{"formula": "BaLi2SiS3Se", "sg": "#1", "xc": "MACE-MPA-0 (machine-learned potential)", "lowest optical phonon at the zone centre (negative if imaginary) [cm⁻¹]": 73.85}
{"formula": "MoGe2", "sg": "#180", "xc": "r2SCAN", "volume [Å³/atom]": 15, "observed": "MoGe2 (Pnma): volume = 15.65 Å³/atom (diffraction)"}
{"formula": "Zr4Pd5In", "sg": "#123", "case": "+2% uniaxial deformation along [110], cell otherwise fixed", "xc": "MACE-MPA-0 (machine-learned potential)", "energy relative to the unstrained cell [meV/atom]": 3.360, "uniaxial stress, positive in tension [GPa]": 2.780}
{"formula": "ScZr2NbC4", "sg": "#2", "xc": "HSE06", "remark": "doubtful: it includes the strain energy of another functional's geometry", "energy relative to the P2/m order [meV/atom]": -5.448}
{"formula": "ordered LiSrAs0.75P0.25", "sg": "#6", "case": "2 GPa", "xc": "HSE06", "lattice constant a [Å]": 7.492, "lattice constant b [Å]": 4.438, "lattice constant c [Å]": 7.845, "density [g/cm³]": 4.036, "mean distance to the nearest neighbour [Å]": 2.770, "shortest distance from As to its first shell of neighbours [Å]": 2.621}
{"formula": "NbVN2", "sg": "#25", "case": "[010] axis strained uniaxially by +1%", "xc": "r2SCAN", "density of states within about 0.2 eV of the Fermi level [states/eV per atom]": 0.108, "energy relative to the unstrained cell [meV/atom]": 1.556, "uniaxial stress, positive in tension [GPa]": 5.361}
{"formula": "Zr2Nb2Ta4SiGe3", "sg": "I4mm", "case": "+0.8% uniaxial strain along [001]", "xc": "PET-OMAD-S (machine-learned potential)", "energy relative to the unstrained cell [meV/atom]": 0.923, "uniaxial stress, positive in tension [GPa]": 2.190}
{"formula": "Mn2CoNi9", "sg": "#123", "xc": "TM", "remark": "doubtful: it includes the strain energy of another functional's geometry", "formation energy [eV/atom]": -0.1}
{"formula": "K2PtBr6", "sg": "#128", "case": "+0.75% isotropic strain within the (001) plane", "xc": "PET-OMAD-S (machine-learned potential)", "energy relative to the unstrained cell [meV/atom]": 0.177, "mean in-plane stress, positive in tension [GPa]": 0.108}
{"formula": "Cd4MgIn3", "sg": "#166", "xc": "PBEsol", "density [g/cm³]": 7.327, "mean distance to the nearest neighbour [Å]": 3.066, "lattice constant a [Å]": 5.089, "lattice constant c [Å]": 24.81, "mean distance from the Cd site to its first shell of neighbours [Å]": 3.248}
{"formula": "CoAuInSb", "sg": "#10", "case": "Pm site ordering, fraction of unlike pairs = 67%", "xc": "r2SCAN", "density of states within about 0.4 eV of the Fermi level [states/eV per atom]": 0.509, "energy relative to the Pmn21 order [meV/atom]": 16.23}
{"formula": "Al2SbBi", "sg": "#166", "xc": "LDA", "density of states within about 0.2 eV of the Fermi level [states/eV per atom]": 0.535, "mean Fermi velocity [10⁵ m/s]": 8.084}